GaP, Cu at the Ga position, 1-in-27 replacement
functional: vdW-DF-C09
remark: doubtful: it includes the strain energy of another functional's geometry
substitutional energy: 1.91 eV

Ga$_2$AsSb (Cm, monoclinic)
functional: GGA-PBEsol
lattice parameter along the a axis: 13.80 Å
b: 4.166 Å
c lattice constant: 14.44 Å

Ti$_5$InGa$_2$ (I4/mcm, tetragonal), neutral vacant In site, 32-atom cell, μ$_i$ = μ$_i$(pure element)
functional: HSE
remark: doubtful: it includes the strain energy of another functional's geometry
formation energy: 2.21 eV

Cs2PoCl2Br4 (I4/mmm), S substituting for Br, 1 in 16
functional: GGA-PBEsol
total spin moment per cell: 1 μ_B
highest spin moment of any atom: 0.603 μ_B

Sn$_3$GeO$_5$ (P2$_1$, monoclinic)
functional: HSE
theoretical widest gap in the density of states around E$_F$: 2.393 eV
theoretical E$_{gap}$ (HOMO-LUMO): 2.393 eV

wurtzite BeO (P6$_3$mc, hexagonal), P at the O position, x_P = 6.25%
functional: r²SCAN
lattice parameter along the a axis: 2.740 Å
c lattice constant: 4.491 Å
doped-site bond distance d$_{avg}$, averaged over the 4 nearest neighbours: 2.001 Å
volume change per atom: 6.978 %

In$_2$Al$_2$P$_3$As(11$\bar{2}$0) surface (P3m1, trigonal), 4.0 Å thick film
functional: HSE
VBM depth below vacuum: 6.19 eV

PtAgCu$_2$(100) surface (I4/mmm, tetragonal), 6.0 Å thick film
functional: HSE03
remark: doubtful: it includes the strain energy of another functional's geometry
surface energy: 1.34 J/m2

La$_2$BiO$_2$ (I4/mmm, tetragonal)
functional: r²SCAN
lattice parameter along the a axis: 4.078 Å
c lattice constant: 14.24 Å
experiment: a = 4.084 Å (powder)

Sc$_4$Pt$_2$AuAg (R$\bar{3}$m, rhombohedral), neutral vacant Pt site, 32 atoms/cell
functional: DFT-LDA
D(E) averaged from about 0.4 eV below to about 0.4 eV above E$_F$: 0.825 states/eV per atom

In$_4$AsSb$_3$ (P$\bar{1}$, triclinic), neutral In-on-Sb antisite defect (site 1 of 2), 32-atom cell, μ$_i$ = μ$_i$(pure element)
functional: GGA-PBEsol
formation energy: 0.01 eV

half-Heusler ZrIrAs(110) surface (F$\bar{4}$3m, cubic), 12.9 Å thick film
functional: GGA-PBEsol
surface energy: 1.89 J/m2